Calculated properties

TaLi₄H₉ (space group R3, no. 146) by DFT-HSE06 => calculated smallest direct band-gap energy E_g,dir 4.74 eV
Li2AlBTe4 (space group Pc) by B3LYP => calculated smallest direct band-gap energy E_g,dir 3.28 eV, calculated band gap in the presence of spin-orbit coupling 2.77 eV, ρ 4.18 g cm⁻³
VCrO₄ (space group C2/m, no. 12) by r²SCAN+U => calculated smallest direct band-gap energy E_g,dir 1.44 eV
Hg2ReO5 (space group P-1) by DFT-r2SCAN => calculated smallest direct band-gap energy E_g,dir 2.63 eV, calculated band gap in the presence of spin-orbit coupling 2.25 eV
Pb₄SrTe₅ (space group I4/mmm, no. 139) by DFT-HSE06 => calculated smallest direct band-gap energy E_g,dir 1.45 eV
zinc-blende CdTe (space group F-43m) by DFT-HSE06 => calculated smallest direct band-gap energy E_g,dir 1.49 eV, ρ 5.61 g cm⁻³, energy above the lowest-energy combination of other phases -357 meV/atom [experiment: band gap = 1.44 eV (298 K), density = 5.87 g/cm³ (cubic, 300 K)]
BiAsO₄ (space group C2/c, no. 15) by DFT-HSE06 => calculated smallest direct band-gap energy E_g,dir 4.08 eV
Y3NbO7 (space group C2221) by DFT-HSE06 => calculated smallest direct band-gap energy E_g,dir 4.74 eV, ρ 5.38 g cm⁻³, energy above the lowest-energy combination of other phases 5 meV/atom
Pb2MoO4 (space group P21/c) by r²SCAN+U => calculated smallest direct band-gap energy E_g,dir 1.30 eV, calculated band gap in the presence of spin-orbit coupling 0.68 eV
Cd₂SeS (space group Pna2₁, no. 33) by DFT-HSE06 => calculated smallest direct band-gap energy E_g,dir 1.85 eV, calculated band gap in the presence of spin-orbit coupling 1.77 eV
SnGa₂ZnN₄ (space group Pc, no. 7) by DFT-HSE06 => calculated smallest direct band-gap energy E_g,dir 2.14 eV
monoclinic HfO₂ (space group P2₁/c, no. 14) by DFT-HSE06 => calculated smallest direct band-gap energy E_g,dir 5.77 eV [experiment: smallest direct gap = 5.61 eV (monoclinic, powder, 300 K, diffuse reflectance)]